AM05 gives SrPdSn3 (I4mm) a near-Fermi-level density of states (DOS, window half-width ≈ 0.2 eV) of 0.340 states/eV per atom.

DFT (LDA) predicts that Rb2NaTlI4 (P2/m) has an orientationally averaged effective hole mass (harmonic average) of 0.935 m₀, a Hill shear modulus of 7.30 GPa, a VRH-averaged elastic modulus E of 19.26 GPa, a Poisson's ratio (Voigt–Reuss–Hill average) of 0.319 and a v_L (polycrystal) of 2.409 km/s.

hybrid DFT (HSE06) predicts that Ba2InO3F (P4/nmm) ((001) plane strained biaxially by -1%) has a calculated band-gap energy of 3.65 eV. In experiments on unstrained Ba2InO3F (P4/nmm), the band gap is 4.28 eV (powder, diffuse reflectance).

PBEsol+D3(BJ) gives AgSnSb (F-43m) (remark: doubtful) a lowest ω_opt(Γ) (< 0 if imaginary) of 85.62 cm⁻¹.

DFT (LDA) gives SnGeTe4 (P-42c) an enthalpy of formation of 0.02 eV atom⁻¹.

DFT (r2SCAN) gives Pb3SSe2 (P-3m1) (remark: doubtful) an orientationally averaged effective hole mass (harmonic average) of 0.139 m₀.

HISS+SOC predicts that YScCuAg (P4mm) has a calculated band-gap energy of 0.00 eV.

hybrid DFT (HSE06) gives CoNi2 (I4/mmm) a near-Fermi-level density of states (DOS, window half-width ≈ 0.2 eV) of 0.303 states/eV per atom, a spin polarization near the Fermi level of -37.31 % and a maximum atom-resolved spin moment of 2.067 μB.

DFT (r2SCAN) gives InHCl (I4/mmm) (remark: doubtful: two programs disagree under PBEsol) a c of 17.39 Å.

sX-LDA predicts that HfSnO4 (Cmmm) (pressure: 7.5 GPa) has a calculated smallest valence-to-conduction band gap at the same k-point of 4.543 eV.

B3PW91 predicts that LiCdSb (F-43m) has a volume per atom of 25.1 Å³/atom.

hybrid DFT (HSE06) predicts that InSnSb (P3m1) (in the AuSnSb lattice) has a calculated band-gap energy of 0.00 eV.